GGA-PBE run on cubic perovskite RbCdF3, +2.25% [001]/[110] shear strain finished: electron effective mass = 0.43 m_e
GGA-PBEsol run on HFeS2 [Cmcm], under 3 GPa (remark: doubtful) finished: longest distance from H to its first shell of neighbours = 1.610 Å, change in volume = -2.482 %
Stillinger-Weber (force field) run on HgZnSTe [R3m], under 2 GPa finished: lowest optical phonon at the zone centre (negative if imaginary) = 60.09 cm⁻¹
GGA-PBE run on MnFeTe2 [P-3m1] finished: lattice constant a = 4.146 Å, lattice constant c = 5.329 Å, density = 7.663 g/cm³, mean distance to the nearest neighbour = 2.670 Å
GFN1-xTB (tight binding) run on Ge7Si [P3m1], +3% equibiaxial strain in (0001) finished: energy relative to the unstrained cell = 18.02 meV/atom, mean in-plane stress, positive in tension = 3.773 GPa
GGA-PBEsol run on Cs2TlVF6 [Fm-3m] finished: spin polarisation near the Fermi level = 100 %, largest spin moment on one atom = 2.062 μB
GGA-PBEsol run on Mg3S2Se [I-4m2] finished: computed smallest direct gap = 2.870 eV
PBE+U run on Gd2LaNi9 [R-3m] finished: volume = 15 Å³/atom
GGA-PBEsol run on Rb2InGaSe4 [I-42m] finished: lowest optical phonon at the zone centre (negative if imaginary) = 59.37 cm⁻¹
PBE+D3(BJ) run on W2Mo2Se7Te [Pm], +2% biaxial strain in the (001) plane finished: volume = 21 Å³/atom
GGA-PBEsol run on FeCoAs2 [Pmn21] finished: volume = 13 Å³/atom
GGA-PBEsol run on Sr2ZrSnO6 [Pmm2] finished: volume = 14 Å³/atom
r²SCAN run on TiO2 [Pbcn], cell parameters taken from SnO2 finished: mean distance to the nearest neighbour = 1.896 Å, mean distance from the Ti site to its 6 nearest neighbours = 2.081 Å
rev-vdW-DF2 run on GeSi5N8 [Pm], -1% equibiaxial strain in (010) finished: electron effective mass = 0.49 m_e
GGA-PBEsol run on ZnTe [F-43m], +0.8% biaxial strain in the (001) plane (remark: doubtful) finished: static dielectric constant = 12 [lab value: unstrained ZnTe (sphalerite, F-43m): static permittivity = 9.67]
GGA-PBEsol run on GeSiO4 [F-43m] finished: bulk modulus = 132 GPa
GGA-PBE run on CuHg3 [P63/mmc] finished: density of states within about 0.2 eV of the Fermi level = 0.303 states/eV per atom
GW (G0W0 from PBEsol) run on In2GaN3 [P-3m1] finished: computed band gap = 1.3 eV
GGA-PBEsol run on Co5Pd3 [C2/m] finished: formation energy = 0.1 eV/atom
GGA-PBE run on In2ScAlN4 [P3m1] (remark: without LO-TO splitting) finished: highest zone-center phonon = 719 cm-1
r²SCAN run on HfNbTi2O8 [Cm], +1.6% equibiaxial strain in (100) finished: computed band gap = 0.0 eV
PBE+U run on Ba4Ti2MnO10 [I4/mmm] finished: lattice constant a = 4.038 Å, lattice constant c = 29.29 Å
GGA-PBE run on MnCoP [Pnma], -2.25% (001) biaxial strain, out-of-plane dimension fixed finished: density of states within about 0.4 eV of the Fermi level = 0.511 states/eV per atom, spin polarisation near the Fermi level = -15.33 %, largest spin moment on one atom = 2.589 μB, mean in-plane stress, positive in tension = -11.10 GPa
GW (G0W0 from PBE) run on 4H-SnS2 [P63mc], +1.6% biaxial strain in the (0001) plane, other dimensions held finished: computed band gap = 1.8 eV [lab value: unstrained SnS2 (4-layer polytype, P63mc): band gap = 2.22 eV (optical absorption)]
MACE-MPA-0 (machine-learned potential) run on Mn3Ni3SbP2 [P-6], +2.4% biaxial strain in the (0001) plane finished: energy relative to the unstrained cell = 6.097 meV/atom, mean in-plane stress, positive in tension = 2.928 GPa
HSE06@PBE run on LiNbO3 [Pna21], -1.2% biaxial strain in the (001) plane finished: computed band gap = 5.2 eV [lab value: unstrained LiNbO3 (R3c): band gap = 4.19 eV (ultraviolet reflectivity)]
GGA-PBE run on CuMo3 [R-3m] finished: resistivity times mean free path, ρλ (along c) = 16.02 10⁻¹⁶ Ω m²
LDA run on ScInSi2O7 [C2] finished: volume = 11 Å³/atom
PBE+D3(BJ) run on CuSn3O4 [P4mm], -1.6% equibiaxial strain in (001) finished: computed band gap = 0.0 eV
SevenNet-l3i5+D3(BJ) (machine-learned potential) run on YTaBr7F [P1] finished: volume = 31 Å³/atom
GGA-PBE run on Ti2Rh5Ni2Al5 [P4mm] finished: computed band gap = 0.0 eV
PBE+D3(BJ) run on SnPt2S6 [P-3m1], +1% equibiaxial strain in (0001) finished: energy relative to the unstrained cell = 2.316 meV/atom, mean in-plane stress, positive in tension = 1.957 GPa